{"compound": "rhombohedral Au₃K₃Sb₂", "space_group": "R3̄m", "method": "r2SCAN+rVV10", "volume [Å³ per atom]": 29.4, "experimental value": "volume 29.83 Å³/atom (diffraction)"}
{"compound": "Ba4GaSbO8", "space_group": "Cmmm", "method": "r²SCAN", "volume [Å³ per atom]": 15.8}